## CsSmCdSe3 in Cmcm
DFT-r2SCAN results
lattice parameter along the a axis: 4.338 angstrom
b lattice parameter: 16.113 angstrom
unit-cell parameter c: 11.310 angstrom
measured: a = 4.3, b = 15.779, c = 11.201 Å (153 K, diffraction, on the paper's own axes)

## BiSeI in Pnma
HSE06+D3 results
lattice parameter along the a axis: 8.511 angstrom
b lattice parameter: 4.161 angstrom
unit-cell parameter c: 10.336 angstrom
measured: a = 8.697, b = 4.221, c = 10.574 Å (293 K, diffraction, on the paper's own axes)

## cotunnite-type SrH2
vdW-DF2 results
lattice parameter along the a axis: 6.465 angstrom
b lattice parameter: 3.880 angstrom
unit-cell parameter c: 7.416 angstrom
measured: a = 6.361, b = 3.857, c = 7.303 Å (293 K, diffraction, on the paper's own axes)

## CrOCl in Pmmn
rev-vdW-DF2 results
lattice parameter along the a axis: 3.166 angstrom
b lattice parameter: 3.859 angstrom
unit-cell parameter c: 7.745 angstrom
measured: a = 3.179 Å (on the paper's own axes)

## K2Si2O5 in Cc
B3LYP results
remark: it relaxed far from the starting structure
lattice parameter along the a axis: 16.865 angstrom
b lattice parameter: 11.389 angstrom
unit-cell parameter c: 10.112 angstrom
angle between the a and c axes: 116.88 deg

## chalcopyrite CuAlS2 in I-42d
DFT-HSE06 results
lattice parameter along the a axis: 5.338 angstrom
unit-cell parameter c: 10.482 angstrom
measured: a = 5.32, c = 10.43 Å (chalcopyrite, 298 K)

## skutterudite RhAs3
DFT-HSE06 results
lattice parameter along the a axis: 8.455 angstrom
measured: a = 8.443 Å (skutterudite, 298 K)

## alpha-P4S3
MS2 results
lattice parameter along the a axis: 10.730 angstrom
b lattice parameter: 9.828 angstrom
unit-cell parameter c: 15.010 angstrom
measured: a = 10.456, b = 9.548, c = 13.625 Å (diffraction, on the paper's own axes)